First-principles data

Crystal, Symmetry, Case, experimental value, Method, Remark, Volume [Å³ per atom]
Ru3Co2Ni3, P-4m2, -, -, PET-OMat-S (machine-learned potential), -, 12.0
cubic Zn2PtGa, F-43m, -, -, LDA, -, 13.9
trigonal Ti2HfCN2, P3m1, -1% (0001) biaxial strain, -, GGA-PBE, -, 10.5
rhombohedral scandium aluminate, R-3c, under 15 GPa pressure, "ScAlO3 (Pnma) at ambient pressure: volume 9.30 Å³/atom (293 K, diffraction)", r²SCAN, -, 8.8
chalcopyrite CuGaSe2, I-42d, -0.5% uniaxial strain along [110], "unstrained CuGaSe2 (I-42d): volume 21.76 Å³/atom (293 K, diffraction)", GGA-PBEsol, -, 21.4
Ag5CuSn2, Pmm2, -1.5% uniaxial strain along [100], -, GGA-PBE, -, 18.8
tetragonal Sn2Pb3Se4Te, I4mm, -, -, PET-MAD-S 1.6 (machine-learned potential), -, 30.2
trigonal CaAl2CGe, P3m1, -, -, GGA-PBE, doubtful, 17.4
orthorhombic W2S3Te, Imm2, +1.6% (010) biaxial strain, -, MACE-MPA-0+D3(BJ) (machine-learned potential), -, 20.0
scheelite strontium tungstate, -, under 7.5 GPa pressure, -, rev-vdW-DF2, -, 13.6
GaAlN2, P3m1, +0.75% biaxial strain in the (11-20) plane, -, r²SCAN, -, 11.0
wurtzite cadmium(II) sulfide, -, -, volume 25.12 Å³/atom (diffraction), GGA-PBEsol, -, 24.6